DFT results

Formula & Space group & System & Functional & Result & expt. \\
\hline
ordered Ga0.2Al0.8P & Cm, #8 & biaxial ε_∥ = -1%, (001) plane & PBEsol & lattice parameter a 12.69 angstrom; b 3.826 angstrom; c-axis length 9.478 angstrom; crystallographic density D_x 2.739 g/cm^3; mean nearest-neighbour (NN) spacing 2.353 angstrom; minimum first-shell distance around Al 2.354 angstrom & - \\
GaS & I4/mcm, #140 & at p = 2 GPa & r2SCAN & lattice parameter a 7.364 angstrom; c-axis length 5.943 angstrom; crystallographic density D_x 4.195 g/cm^3; mean nearest-neighbour (NN) spacing 2.457 angstrom; average distance from the Ga site to its first coordination shell 2.861 angstrom & GaS (hexagonal, P63/mmc) at ambient pressure: density = 3.75 g/cm³ \\
ordered Mg0.5Zn0.5O & Pmc21, #26 & - & PBE & lattice parameter a 3.303 angstrom; b 5.673 angstrom; c-axis length 5.230 angstrom; crystallographic density D_x 4.123 g/cm^3; mean nearest-neighbour (NN) spacing 1.988 angstrom; closest interatomic contact involving zinc 1.996 angstrom & - \\
Pd2NiGe2Si & P-4m2, #115 & biaxial ε_∥ = -3.6%, (001) plane & PBEsol & lattice parameter a 3.226 angstrom; c-axis length 8.075 angstrom; crystallographic density D_x 8.792 g/cm^3; mean nearest-neighbour (NN) spacing 2.443 angstrom; minimum first-shell distance around Ge 2.524 angstrom; maximum distance from Ge to its first-shell neighbors 2.885 angstrom & - \\
Mg2Cd3Te5 & R3m & -2% uniaxial strain along [0001] & r2SCAN & lattice parameter a 4.641 angstrom; c-axis length 55.22 angstrom; crystallographic density D_x 4.953 g/cm^3; mean nearest-neighbour (NN) spacing 2.800 angstrom; minimum first-shell distance around Cd 2.821 angstrom; maximum distance from Cd to its first-shell neighbors 2.834 angstrom & - \\
InGa2Sb3 & Imm2, #44 & biaxial ε_∥ = +2%, (001) plane & PBEsol & lattice parameter a 4.505 angstrom; b 13.52 angstrom; c-axis length 6.124 angstrom; crystallographic density D_x 5.518 g/cm^3; mean nearest-neighbour (NN) spacing 2.690 angstrom; minimum first-shell distance around Sb 2.666 angstrom & - \\
inverse Heusler Fe2NiSi & - & - & PBEsol & lattice parameter a 5.565 angstrom; crystallographic density D_x 7.651 g/cm^3; mean nearest-neighbour (NN) spacing 2.410 angstrom; minimum first-shell distance around Fe 2.410 angstrom; maximum distance from Fe to its first-shell neighbors 2.410 angstrom & a = 5.671 Å (inverse Heusler, Hg2CuTi type, XRD refinement) \\
TiSe2O6 & P21/c & +1.6% biaxial strain in the (001) plane & PBEsol & lattice parameter a 4.843 angstrom; b 8.492 angstrom; c-axis length 6.775 angstrom; crystallographic density D_x 3.896 g/cm^3; mean nearest-neighbour (NN) spacing 1.741 angstrom; minimum first-shell distance around O 1.712 angstrom & TiSe2O6 (P21/c): a = 4.741, b = 8.255, c = 6.755 Å (crystal structure determination, on the paper's own axes) \\
ordered Sn0.1Si0.4Ge0.5 & Imm2, #44 & - & PBEsol & lattice parameter a 3.989 angstrom; b 4.001 angstrom; c-axis length 28.32 angstrom; crystallographic density D_x 4.366 g/cm^3; mean nearest-neighbour (NN) spacing 2.424 angstrom & - \\
C54 TiSi2 & Fddd, #70 & +2.4% [100] uniaxial strain & LDA & lattice parameter a 4.848 angstrom; b 8.121 angstrom; c-axis length 8.407 angstrom; crystallographic density D_x 4.175 g/cm^3; mean nearest-neighbour (NN) spacing 2.515 angstrom; minimum first-shell distance around Si 2.511 angstrom & TiSi2 (Fddd): a = 4.8, b = 8.268, c = 8.552 Å (diffraction, on the paper's own axes); unstrained TiSi2 (Fddd): density = 4 g/cm³ (300 K) \\
ordered K0.5Li0.5NbO3 & C2, #5 & biaxial ε_∥ = +1.6%, (001) plane & r2SCAN & lattice parameter a 5.349 angstrom; b 9.777 angstrom; c-axis length 5.468 angstrom; crystallographic density D_x 3.810 g/cm^3; mean nearest-neighbour (NN) spacing 2.023 angstrom; minimum first-shell distance around Nb 1.928 angstrom & - \\
NbW2Mo & Cmm2, #35 & biaxial ε_∥ = -1%, (010) plane & PBEsol & lattice parameter a 3.139 angstrom; b 4.535 angstrom; c-axis length 8.889 angstrom; crystallographic density D_x 14.61 g/cm^3; mean nearest-neighbour (NN) spacing 2.698 angstrom; minimum first-shell distance around W 2.677 angstrom & - \\